Computed values

| crystal | symmetry | measured | method | remark | theoretical bandgap energy [eV] |
|---|---|---|---|---|---|
| Mg2NbNi2As3 | Imm2, No. 44 | - | DFT (r2SCAN) | - | 0.00 |
| Tl2SiP2 | Ibam, No. 72 | - | hybrid DFT (HSE06) | - | 0.00 |
| CaYAgS3 | C2/m | - | r2SCAN+rVV10 | - | 1.65 |
| ε-NbN | P63/mmc | NbN (phase not stated): band gap = 0 eV (a metal, no gap) | DFT (PBE) | - | 0.00 |
| SiBr2F2 | Fmm2 | - | hybrid DFT (HSE06) | - | 6.43 |
| LuHBr2 | P6_3/mmc, No. 194 | - | hybrid DFT (HSE06) | - | 4.62 |
| CsLuF4 | P4/mbm, No. 127 | - | hybrid DFT (HSE06) | - | 8.00 |
| Cu2ZnB2S5 | P2_1, No. 4 | - | hybrid DFT (HSE06) | - | 1.91 |
| PrRu3Si2 | P6/mmm, No. 191 | - | DFT (PBE) | 4f levels left out | 0.00 |
| CuAlSnS4 | I-4, No. 82 | - | hybrid DFT (HSE06) | - | 2.32 |
| palladium chloride | P2_1/c, No. 14 | - | DFT (PBE) | - | 0.78 |
| sodium gallate | Pna2_1, No. 33 | - | r2SCANh | - | 4.45 |
| quartz-type boron phosphate | - | - | DD-r2SCANH | - | 11.75 |
| Rb2Ba(O2)2 | I-42d, No. 122 | - | DFT (r2SCAN) | - | 3.32 |
| Ni2O3 | Pbcn | - | r2SCAN+U | - | 0.00 |
| KLaHf2O6 | R32, No. 155 | - | hybrid DFT (HSE06) | - | 5.42 |
| ZnHfF6 | Fm-3m | - | DFT (r2SCAN) | - | 6.88 |
| MgInGaTe4 | I-4 | - | HSEsol | - | 2.25 |
| LaAcCl6 | P-1 | - | r2SCAN+rVV10 | - | 4.49 |
| K2CuTaSe4 | Fddd, No. 70 | - | hybrid DFT (HSE06) | - | 2.39 |
| tetragonal CsN3 | I4/mcm | - | DD-RSH-CAM with spin-orbit coupling | - | 7.53 |
| RbTiCl3 | P6_3/mmc, No. 194 | - | hybrid DFT (HSE06) | - | 2.42 |
| VW2CAs | Cmcm, No. 63 | - | DFT (r2SCAN) | - | 0.00 |
| Rb2CoCrO4 | I-4 | - | DFT (r2SCAN) | - | 0.51 |
| Ce2SbH3 | P-3m1 | - | DFT (r2SCAN) | - | 0.43 |
| ZrCu4In | F-43m, No. 216 | - | DFT (r2SCAN) | - | 0.00 |
| La2NiCrO6 | P-1, No. 2 | - | DFT (r2SCAN) | - | 0.37 |
| CuMn2F6 | C2/m, No. 12 | - | r2SCAN+U | - | 0.53 |
| RbTlSe | P3m1, No. 156 | - | r2SCAN+rVV10 | - | 1.69 |
| lanarkite-type dilead molybdate | - | band gap = 4.25 eV (single crystal, optical absorption edge) | hybrid DFT (HSE06) | - | 3.78 |
| K2CoO3 | Cmcm | - | hybrid DFT (HSE06) | - | 3.12 |
| SrCd2TeO6 | P2_1, No. 4 | - | hybrid DFT (HSE06) | - | 3.02 |